Calculated properties

r2SCAN+rVV10 predicts that rhombohedral ScInTe3 in R3m, #160 has a heat of formation of -0.92 eV atom⁻¹. DFT (r2SCAN) gives hexagonal RbSnIO6 in P6322, #182 a compression modulus of 53 GPa. DFT (r2SCAN) predicts that GdRh2Zn in P4/mmm has a volume per atom of 16.5 Å³/atom. HSE06 with spin-orbit coupling predicts that cubic BiPtS in P213, #198 has a computed E_gap of 0.00 eV. DFT (r2SCAN) predicts that cubic CeRu4P12 in Im-3, #204 has a heat of formation of -0.77 eV atom⁻¹. hybrid DFT (HSE06) gives trigonal Bi2Mg4O9 in P-3c1, #165 a computed direct band gap of 3.03 eV, a computed band gap with SOC of 3.05 eV, a density of 6.40 g/cc and an E_hull (compound itself excluded from the hull) of 20 meV per atom. DFT (r2SCAN) gives orthorhombic Co7Ni3 in Amm2, #38 a mean energy for a set of vacant lattice sites of 1.82 eV. r2SCAN+U predicts that orthorhombic KSrMnO4 in P212121, #19 has a computed direct band gap of 2.09 eV. In experiments on Al0.25Ga0.75N (alloy), the optical gap is 4.2 eV (film, nanostructure, 10 K, approximate absorption edge, waveguide layer in GaN quantum dot heterostructure, photoluminescence excitation). hybrid DFT (HSE06) predicts that monoclinic Ga3AlN4 in Cm, #8 has a computed E_gap of 3.71 eV. DFT (r2SCAN) gives the orthorhombic Sm3NS3 (100) surface in Pnma, #62 (remark: 4f levels left out) an ionization energy of 5.17 eV. DFT (r2SCAN) gives orthorhombic YMnGa in Pnma, #62 a heat of formation of -0.51 eV atom⁻¹. When Rb2SnAs2 (Ibam) is measured, the volume is 36.15 Å³/atom (diffraction). r2SCAN+rVV10 predicts that orthorhombic Rb2SnAs2 in Ibam, #72 has a volume per atom of 35.9 Å³/atom.